Simulation summary

According to SCAN, K2SnBr6 (potassium hexabromostannate) (Fm-3m) (constrained to the K2SnCl6 lattice) (remark: doubtful) has a hole effective mass (harmonic mean over directions) of 0.832 m₀.
At the SevenNet-0 (machine-learned potential) level, cubic strontium hafnate (Pm-3m starting model) shows an average volume per atom of 14.2 A^3/atom.
At the r2SCAN level, Mo5Ag3 (Cmm2) shows a ΔHf of 0.29 eV per atom.
Experiment gives C14H14Cl2N2OHg (P-1) a = 7.972, b = 9.355, c = 10.602 Å (single crystal, 293 K, single-crystal X-ray diffraction, on the paper's own axes). According to HSE06+D3, C14H14Cl2N2OHg (P-1) has a density of 2.183 g/cm³, an average distance from each atom to its closest neighbor of 1.252 angstrom, a lattice parameter a of 7.776 angstrom, a b lattice parameter of 9.249 angstrom, a c of 10.62 angstrom and an average Hg-site bond length (4 nearest neighbors) of 2.398 angstrom.
According to HSE06, NbIr (P4/mmm) has a density of states N(E) averaged over approximately EF ± 0.2 eV of 0.595 states/eV per atom and a mean Fermi speed of 8.704 10⁵ m/s.
At the HSE06 level, CdPb2Sn3Te5Se (Cm) (constrained to the MgPb2Sn3Te5Se lattice) shows a calculated smallest direct gap of 1.010 eV.
At the RPA@r2SCAN level, PdNiGe2 (P4mm) shows a ΔHf of -0.22 eV per atom.
At the OFR2 level, VMnPd6 (P4/mmm) shows an average volume per atom of 14.3 A^3/atom.